MoN2Sr (P4/nmm, tetragonal)
functional: r2SCAN
ΔHf: -0.71 eV/atom

Ca2CoVO5 (Ima2)
functional: r2SCAN+U
magnetic moment: 0.00 μ_B/atom

Ba3SrSn2O8 (Amm2)
functional: r2SCAN
density: 6.39 g cm⁻³
energy relative to competing phases: 10 meV per atom
cohesive energy: 5.26 eV/atom

Bi2BrI (C2/m, monoclinic)
functional: r2SCAN+rVV10
ΔHf: -0.43 eV/atom

NpSI (Pmmn)
functional: r2SCAN+rVV10
ΔHf: -1.75 eV/atom

HTi (P-3m1, trigonal)
functional: r2SCAN
calculated VBM–CBM gap: 0.00 eV

Cl6CrW (R-3, rhombohedral)
functional: r2SCAN+U
maximum on-site magnetic moment: 2.91 μB
saturation magnetization: 0.40 T
FM stabilisation energy against the most favourable competing order: 16 meV per magnetic atom

BiRuSe (P21/c, monoclinic)
functional: r2SCAN+rVV10
magnetic moment: 0.00 μ_B/atom

FeMnNi2 (Fm-3m, cubic)
functional: r2SCAN
ΔHf: -0.10 eV/atom

SnP3 (R-3m)
functional: optB86b-vdW
magnetic moment: 0.00 μ_B/atom

Ba5Sb4 (Cmce, orthorhombic)
functional: r2SCAN+rVV10
atomic volume: 40.7 Å³ per atom

Ni3Ti5 (P63/mcm, hexagonal)
functional: r2SCAN
atomic volume: 14.4 Å³ per atom

MgO4Pr2 (Cmce, orthorhombic)
functional: PBEsol
remark: 4f moments left out
magnetic moment: 0.00 μ_B/atom

ZnSO4 (Pnma)
functional: r2SCAN
ΔHf: -1.57 eV/atom
measured: formation enthalpy -983 kJ/mol (powder, standard thermochemical table)

Be4N4Si (Pmm2, orthorhombic)
functional: AFQMC on cohesion (with the RPA's size correction)
AFQMC cohesive energy: 5.50 eV/atom
proportion of the cohesion energy arising from correlation effects: 32 %

Cl6K4Mn (Im-3m, cubic)
functional: r2SCAN+U+rVV10
maximum on-site magnetic moment: 4.50 μB
saturation magnetization: 0.00 T
FM stabilisation energy against the most favourable competing order: -1 meV per magnetic atom